{"formula": "CaRuB4", "sg": "Cmmm", "xc": "phonons alone in r2SCAN, at 300 K", "mean free path of conduction electrons at 300 K with the r2SCAN meta-GGA [nm]": 7.4}
{"formula": "TbRhO₃ (terbium rhodium oxide)", "sg": "Pnma", "xc": "r²SCAN", "maximum directional lattice thermal conductivity at 300 K from the Boltzmann transport equation with r2SCAN [W/m-K]": 6.32, "thermal-conductivity-weighted median phonon mean free path at 300 K from r2SCAN BTE calculations [nm]": 22.0, "average lattice thermal conductivity κL at 300 K without isotope scattering (Boltzmann transport equation, r2SCAN) [W/m-K]": 5.54, "proportion of heat-carrying phonon scattering due to four-phonon interactions in an r2SCAN BTE calculation at 300 K [%]": 21}
{"formula": "LiSrP (lithium strontium phosphide)", "sg": "P6₃/mmc", "xc": "HSE06", "calculated band-gap energy [eV]": 2.08}
{"formula": "NaHfRuH₆ (sodium hafnium ruthenium hydride)", "sg": "R3", "xc": "r²SCAN", "energy relative to the most stable decomposition products [meV/atom]": 60, "electronic DOS g(EF) [per eV per atom]": 0.32}
{"formula": "LiIr3", "sg": "Imm2", "xc": "PBEsol with the coupling to phonons", "electronic specific heat coefficient γ [mJ/(mol K²)]": 9.39}
{"formula": "anglesite (PbSO4)", "sg": "Pnma", "measured": "density = 6.2 g/cm³ (anglesite, given as specific gravity)", "xc": "HSE06", "calculated Eg^dir [eV]": 5.86, "calculated energy gap including spin-orbit interaction [eV]": 5.08, "mass per unit volume [g/cm³]": 6.06, "energy relative to the most stable decomposition products [meV/atom]": 7}
{"formula": "Rb₃Ga₄Al₅ intermetallic", "sg": "I4̄m2", "xc": "r²SCAN", "net magnetization [μB per atom]": 0.00}
{"formula": "CaBePH", "sg": "P3m1", "xc": "a calculation of effective masses (r2SCAN on HSE06's structure, without spin-orbit coupling)", "mh* along the lightest direction [m0]": 0.44, "largest principal effective mass of holes [m0]": 0.55, "vertical energy spacing from the valence band edge to the next band below [eV]": 0.75, "closest approach in energy of the next band to the lowest conduction band in the vicinity of the CBM [eV]": 1.79, "minimum splitting between the top two valence bands near the VBM [eV]": 0.68}
{"formula": "RbTlBr₄ (rubidium thallium bromide)", "sg": "I4₁/a", "xc": "r²SCAN", "mass per unit volume [g/cm³]": 4.31, "energy relative to the most stable decomposition products [meV/atom]": 7, "cohesive energy of the solid [eV/atom]": 2.46}
{"formula": "ErNb₄C₅ (erbium niobium carbide)", "sg": "C2/m", "xc": "r²SCAN", "volume [Å³/atom]": 11.9}
{"formula": "KCu₂S₂ (potassium copper sulfide)", "sg": "Imm2", "xc": "rev-vdW-DF2", "net magnetization [μB per atom]": 0.00}
{"formula": "Li₃BiSeBr₄", "sg": "R3m", "xc": "r2SCAN+D4", "minimum splitting between the top two valence bands near the VBM [eV]": 0.55, "mh* along the lightest direction [m0]": 2.83, "largest principal effective mass of holes [m0]": 8.42, "vertical energy spacing from the valence band edge to the next band below [eV]": 0.89, "avg. intralayer hole eff. mass [m0]": 2.83}
{"formula": "GaSCl", "sg": "Pnnm", "xc": "r2SCAN+D4", "volume [Å³/atom]": 23.9}
{"formula": "1T'''-molybdenum(IV) sulfide", "sg": "P31m", "measured": "MoS2 (R3m): volume = 17.61 Å³/atom (diffraction)", "xc": "r2SCAN+rVV10", "volume [Å³/atom]": 18.5}
{"formula": "Ca₃SbP", "sg": "Pnma", "case": "temperature: 300", "xc": "self-consistent phonons (a learned potential corrected by r2SCAN, on DFT's structure as the potential relaxed it when warm)", "static frequency of the softest supercell mode at 300 K from SCPH with an r2SCAN-corrected MLIP [cm-1]": 35, "static frequency of the softest cell-doubling mode at 300 K (SCPH, r2SCAN-corrected potential) [cm-1]": 35, "static frequency of the lowest Γ-point optical phonon at 300 K from SCPH with an r2SCAN-corrected potential [cm-1]": 44, "degree of anharmonicity at 300 K (SCPH, machine-learned potential corrected to r2SCAN)": 0.23, "equilibrium volume at 300 K (SCPH, r2SCAN-corrected MLIP) [Å³/atom]": 31.07, "vibrational contribution to the free energy at 300 K by SCPH with an interatomic potential corrected to the r2SCAN level [meV/atom]": -29.9}
{"formula": "ruthenium diselenide", "sg": "Pnnm", "measured": "RuSe2 (Pa-3): band gap = 0.76 eV (single crystal, optical absorption)", "xc": "r2SCAN+rVV10", "calculated band-gap energy [eV]": 0.81}
{"formula": "LiTe₃ (lithium telluride)", "sg": "Im3̄m", "measured": "LiTe3 (P-3c1): volume = 29.25 Å³/atom (diffraction)", "xc": "r2SCAN+rVV10", "volume [Å³/atom]": 28.4}
{"formula": "Ba₂HfSe₄ (barium hafnium selenide)", "sg": "I4/mmm", "xc": "r²SCAN", "ΔEf [eV/atom]": -2.04}
{"formula": "BaCu2S2", "sg": "Pnma", "xc": "an independent-particle absorption spectrum (r2SCAN+rVV10, shifted to HSE06's gap)", "optical anisotropy Δn (589 nm)": 0.251, "index of refraction n for 589 nm light": 3.04, "calculated absorption onset offset E_onset − Eg [eV]": 0.15}
{"formula": "Sc₃ReC₄ (scandium rhenium carbide)", "sg": "Immm", "case": "wavelength: 633, thickness: 10", "xc": "PBE, for the best-conducting or the mean polarisation", "lowest plasmon energy (best-conducting or mean polarization) [eV]": 21.46}
{"formula": "TiVB4", "sg": "P6/mmm", "xc": "r²SCAN", "ΔEf [eV/atom]": -0.94}
{"formula": "YOSe", "sg": "P4/nmm", "xc": "r²SCAN", "net magnetization [μB per atom]": 0.00}
{"formula": "BaHgOTe", "sg": "Cmc2₁", "xc": "vdW-DF-cx", "ΔEf [eV/atom]": -1.29}
{"formula": "Rb₄WRe₂O₁₂ (rubidium tungsten rhenium oxide)", "sg": "P3̄m1", "xc": "r²SCAN", "ε_inf": 2.54, "lowest zone-center optical phonon frequency [cm-1]": -33, "highest Γ-point phonon frequency including LO–TO splitting [cm-1]": 1010}